Computed values

Within DFT (r2SCAN), Ag2HgSiS2Se2 in C2 is found to have a volume per atom of 23.9 Å³/atom.
Within hybrid DFT (HSE06), LaMnSi in P4/nmm, #129 (remark: doubtful) is found to have a wavenumber of the lowest-lying optical phonon at the Brillouin zone centre (negative if imaginary) of 103.0 cm⁻¹.
Within PET-OMat-S (machine-learned potential), YSc2In3N6 in P3m1 is found to have a G_Hill of 94.98 GPa, an E_Hill of 239.2 GPa, an elastic stiffness coefficient c11 of 321.7 GPa, an elastic stiffness coefficient c12 of 102.7 GPa, an elastic stiffness coefficient c13 of 82.87 GPa and an elastic stiffness coefficient c33 of 312.1 GPa.
Within r2SCAN+SOC, Ba2ZnSi in R3m, #160 is found to have a volume per atom of 37.2 Å³/atom.
CuInS2 in R3m was studied in AM05 (remark: doubtful: it includes the strain energy of another functional's geometry), where its E_form equals -0.39 eV atom⁻¹. When CuInS2 (I-42d) is measured, the formation enthalpy is -221.7 kJ/mol.
RhNiAs in F-43m was studied in hybrid DFT (HSE06), where its DOS within ~0.2 eV of EF equals 0.397 states/eV per atom and its ⟨vF⟩ equals 5.659 10⁵ m/s.
Ga3AlP2Sb2 in Amm2, #38 was studied in hybrid DFT (HSE06) (remark: doubtful: it includes the strain energy of another functional's geometry), where its E_form equals -0.33 eV atom⁻¹.
Within HISS, Rb5KO2Te in P4/mmm is found to have a theoretical smallest direct gap of 1.663 eV, a G_Hill of 6.29 GPa, an E_Hill of 16.93 GPa, an elastic stiffness coefficient c11 of 31.16 GPa, an elastic stiffness coefficient c12 of 8.13 GPa and an elastic stiffness coefficient c13 of 15.23 GPa.